Computed values

DFT-PBE run on RbTeSeO₆ in Imma finished: mean atomic volume = 14.5 Å3/atom
DFT-PBE run on molybdenum monocarbide in P6₃/mmc, P = 10 GPa finished: mean atomic volume = 10.2 Å3/atom
DFT (LDA) run on Sc4AlN5 in R-3m, +3% biaxial strain in the (0001) plane finished: mean atomic volume = 10.8 Å3/atom
rVV10 run on SnGe₃TeSe₃ in Pm, +0.8% (001) biaxial strain finished: mean atomic volume = 27.6 Å3/atom
DFT-PBE run on ordered Si₃.₅Ge₀.₅C₃ in Imm2, ε_[001] = +1.6%, uniaxial finished: mean atomic volume = 11.6 Å3/atom
DFT-PBEsol run on HfNbTi2O8 in C2/m finished: mean atomic volume = 11.2 Å3/atom
DFT-PBEsol run on BeGeBi₂ in R3m finished: mean atomic volume = 27.9 Å3/atom
DFT-PBE run on delta-molybdenum mononitride in P6₃mc, ε_[0001] = -1%, uniaxial finished: mean atomic volume = 10.1 Å3/atom [observed: unstrained MoN (P63mc): volume = 10.01 Å³/atom (diffraction)]
DFT-PBE run on pyrochlore LHO finished: mean atomic volume = 14.5 Å3/atom
GFN1-xTB (tight binding) run on ordered Zr₀.₂₅Ti₀.₇₅N in Cmmm finished: mean atomic volume = 9.4 Å3/atom
PBE+U run on MgMnC₂O₆ in R-3 finished: mean atomic volume = 10.2 Å3/atom
GFN1-xTB (tight binding) run on Ge₅C in I-4m2 finished: mean atomic volume = 20.2 Å3/atom
MACE-MPA-0 (machine-learned potential) run on Pb₂NbZrO₆ in P4/mmm finished: mean atomic volume = 14.4 Å3/atom
DFT-PBE run on MoRuSiGe in Pmm2 finished: mean atomic volume = 14.1 Å3/atom
DFT-PBEsol run on KMgNiO₆I in P312, +2.4% (0001) biaxial strain finished: mean atomic volume = 15.7 Å3/atom
SevenNet-l3i5 (machine-learned potential) run on Mn2STe in R3m finished: mean atomic volume = 26.4 Å3/atom